Crystal; Symmetry; Case; Theory; Remark; Result; experiment
TaMoPt2Se8; P-6m2; +1.6% uniaxial strain parallel to [1-100]; r²SCAN+rVV10; -; "density of states N(E) averaged over approximately E_F ± 0.4 eV 0.518 states/eV per atom; strain energy E_s 1.789 meV/atom; uniaxial tensile stress (negative in compression) 1.648 GPa"; -
TaW2MoTe8; Pmm2; -; optB88-vdW; -; mean atomic volume 27.6 Å3/atom; -
NbTa; P4/mmm; using the HfTa cell parameters; MACE-MPA-0 (machine-learned potential); without LO-TO splitting; highest phonon wavenumber at q = 0 (without LO–TO splitting) 128 cm⁻¹; -
Al2PAs; R3m; -; DFT (PBE); without LO-TO splitting; highest phonon wavenumber at q = 0 (without LO–TO splitting) 409 cm⁻¹; -
NaMn2InS4; I-42m; -; SevenNet-l3i5 (machine-learned potential); -; "Voigt–Reuss–Hill shear modulus 11.25 GPa; Hill Young's modulus E_H 31.26 GPa; Voigt-Reuss-Hill Poisson ratio ν_VRH 0.390; v_L (polycrystal) 4.412 km/s; transverse elastic wave velocity in the polycrystal 1.875 km/s; Debye temperature from elastic constants 217.6 K"; -
Pb2ZrTiO6; Amm2; +2% uniaxial strain parallel to [100]; PBE0; -; theoretical bandgap energy 3.98 eV; -
CrB2; P6_3/mmc; at p = 8 GPa; RPBE; -; theoretical bandgap energy 0.00 eV; CrB2 (P6/mmm) at ambient pressure: band gap = 0 eV (a metal, no gap)
Ga4N3Sb; P3m1; at p = 2 GPa; LAK; -; density of states N(E) averaged over approximately E_F ± 0.2 eV 0.130 states/eV per atom; -
MgZnO2; Pmn21; +2% uniaxial strain along [010]; DFT (PBE); -; "strain energy E_s 1.067 meV/atom; uniaxial tensile stress (negative in compression) 1.480 GPa"; -
NbWSi4; Amm2; under biaxial strain of +2.25% in the (010) plane; DFT (PBE); -; "density of states N(E) averaged over approximately E_F ± 0.2 eV 0.599 states/eV per atom; strain energy E_s 11.32 meV/atom; average in-plane stress (tensile positive) 5.263 GPa"; -
Ta5Ge3; I4/mcm; under biaxial strain of -0.75% in the (001) plane; DFT (PBE); -; theoretical bandgap energy 0.00 eV; unstrained Ta5Ge3 (α, I4/mcm): band gap = 0 eV (metallic, no gap)
HfZrTi2Si4; Pm; -; SevenNet-l3i5 (machine-learned potential); without LO-TO splitting; highest phonon wavenumber at q = 0 (without LO–TO splitting) 419 cm⁻¹; -
MnFe4Co3; Pm; -; DFT (PBE); -; "density of states N(E) averaged over approximately E_F ± 0.2 eV 0.860 states/eV per atom; spin polarisation near the Fermi level 2.79 %; maximum spin magnetic moment on a single atom 2.594 Bohr magnetons"; -
CsCl-type MgPd; Pm-3m; -; DFT (PBEsol); doubtful; avg. Fermi velocity v_F 6.106 10⁵ m/s; -
Ta2O5; Cmmm; -1.6% uniaxial strain parallel to [001]; DFT (PBE); without LO-TO splitting; highest phonon wavenumber at q = 0 (without LO–TO splitting) 833 cm⁻¹; -
Li2BiNbO6; R-3; -; r2SCAN meta-GGA; -; "elastic stiffness constant C13 98.71 GPa; elastic stiffness constant C33 227.7 GPa; elastic stiffness constant C44 98.90 GPa; Voigt-Reuss-Hill Poisson ratio ν_VRH 0.242; v_L (polycrystal) 6.372 km/s; transverse elastic wave velocity in the polycrystal 3.716 km/s"; -
chalcopyrite CuAlSe2; -; -; DFT (PBEsol); -; m_e* 0.11 m₀; -
LiNiO2; I41/amd; -; MACE-MPA-0 (machine-learned potential); -; mean atomic volume 8.7 Å3/atom; -
Co4GeSi3; R3; -; DFT (PBEsol); without LO-TO splitting; highest phonon wavenumber at q = 0 (without LO–TO splitting) 428 cm⁻¹; -
BeIBr; Ima2; -1.2% biaxial strain in the (001) plane; HSE06@PBE; -; theoretical bandgap energy 5.44 eV; -
rock-salt AlAs; Fm-3m; -1.5% biaxial strain in the (001) plane; DFT (PBEsol); -; "density of states N(E) averaged over approximately E_F ± 0.2 eV 0.375 states/eV per atom; avg. Fermi velocity v_F 7.529 10⁵ m/s; strain energy E_s 6.037 meV/atom; average in-plane stress (tensile positive) -3.579 GPa"; -
Ge3Si7; Imm2; -; HSE06@PBE; -; theoretical smallest direct gap 1.363 eV; -
BeCd2HgSe4; Pm; -; SCAN; -; m_e* 0.09 m₀; -
Fe5CoB6; Amm2; under biaxial strain of +3.6% in the (100) plane; PET-OMat-S (machine-learned potential); -; "strain energy E_s 23.33 meV/atom; average in-plane stress (tensile positive) 12.70 GPa"; -
GdAgGe; P-62m; -; DFT (PBEsol); -; magnetization M 2.34 μ_B/atom; -
Co2Ni2SiGe; P-6m2; at 8 GPa; DFT (PBE); -; "a-axis lattice constant 3.920 angstrom; lattice parameter c 4.916 angstrom; density ρ 8.529 g/cc; nearest-neighbor distance averaged over all atoms 2.315 angstrom; minimum distance from Co to its nearest neighbors 2.263 angstrom; maximum first-shell bond length around cobalt 2.585 angstrom"; -
Re3Mn3In2C2; P-4m2; -; DFT (PBEsol); "not the ground state; without LO-TO splitting"; highest phonon wavenumber at q = 0 (without LO–TO splitting) 724 cm⁻¹; -
PtNi7Si8; Cm; -1.5% uniaxial strain parallel to [010]; DFT (PBE); doubtful; strain energy E_s 0.957 meV/atom; -
Al4Te2SeS; P31m; -; r²SCAN+D3(BJ); -; harmonic mean of the directional hole effective masses 0.350 m₀; -
CoNiTi2O6; R3; +1.2% uniaxial strain parallel to [0001]; HSE03; not the ground state; theoretical bandgap energy 3.29 eV; -
WSSe; R3m; under biaxial strain of +0.75% in the (0001) plane; PBE+D3(BJ); -; mean atomic volume 18.7 Å3/atom; -
GaCdInO4; R3m; at p = 7.5 GPa; DFT (PBEsol); -; mean atomic volume 12.2 Å3/atom; -